Computed values

[r2SCAN+rVV10] hexagonal SrIn₂As₂ in P6₃/mmc, #194: bulk modulus K = 52 GPa
[MS2] orthorhombic caesium lead bromide: bulk modulus K = 19 GPa; vs measured: bulk modulus = 17.5 GPa (orthorhombic perovskite, 300 K, high-pressure synchrotron powder XRD)